1. VO(OH)2 [#26]: r²SCAN+rVV10 net magnetic moment 0.00 μB/atom
2. cubic HgF2: r2SCAN meta-GGA density 9.26 g/cm³, energy above competing phases -226 meV/atom
3. Sr3O2(O2) [#44]: r2SCAN meta-GGA (remark: without LO-TO splitting) highest zone-center phonon frequency 1003 cm-1
4. ZrO(SO4) [#36]: r²SCAN+D4 (remark: without LO-TO splitting) highest zone-center phonon frequency 1205 cm-1
5. Na3SbSeS3 [R3m]: HSE06 hybrid DFT formation energy -0.85 eV/atom
6. Ga(NH3)H3 [R3m]: HSE06+D3 formation energy -0.17 eV/atom
7. CsKCdPb [#11], carriers: electrons: PBEsol, with HSE06's band energies electron mobility from full matrix elements, along the best axis 110 cm²/(V s), weighted electron mobility, the mobility times the density-of-states mass to the power 3/2 60 cm²/(V s), momentum relaxation time of electrons 26 fs, size of the Seebeck coefficient with 10¹⁸ electrons per cm³, by that model 470 μV/K, electrons' density-of-states mass on HSE06's bands 0.93 mₑ
8. LaPtPb [P-62m]: r2SCAN meta-GGA phonon-limited resistivity at 300 K along the best direction in r2SCAN 45.58 μΩ cm, ratio of the highest to the lowest resistivity by direction in r2SCAN 2.33, phonon-limited resistivity at 77 K by Ziman's formula in r2SCAN 16.25 μΩ cm, rise of the phonon-limited resistivity with temperature at 300 K in r2SCAN 0.34 % per K, Drude lifetime of the electrons at 300 K 13.1 fs, plasma energy in r2SCAN 2.25 eV
9. Y2RuAl [#225]: a learned potential, Reuss's bound at 300 K, on a structure that the potential relaxed and DFT didn't Reuss bulk modulus at 300 K by a learned potential 89 GPa
10. PbF4 [I41/amd]: r²SCAN+rVV10 volume 12.9 Å³/atom; vs experimental value: PbF4 (I4/mmm): volume = 14.48 Å³/atom (diffraction)
11. K2Au3BH4 [P3]: r²SCAN+rVV10 volume 18.4 Å³/atom
12. ZrW2B4 [#71], wavelength: 633, thickness: 10: PBEsol, from the optical spectrum plasma energy of the free electrons 5.70 eV
13. PI3 [#146]: r²SCAN+rVV10 net magnetic moment 0.00 μB/atom
14. NaZn4Sb3 [P63/mmc]: r2SCAN meta-GGA density 5.44 g/cm³, energy above competing phases 9 meV/atom, cohesive energy 2.01 eV/atom, states at Fermi level 0.04 per eV per atom
15. Be2TaN3 [#164]: r2SCAN meta-GGA density 7.23 g/cm³, energy above competing phases 175 meV/atom, cohesive energy 6.05 eV/atom
16. Cd2As3I [#15]: r²SCAN+rVV10 mean electron effective mass 0.29 m_e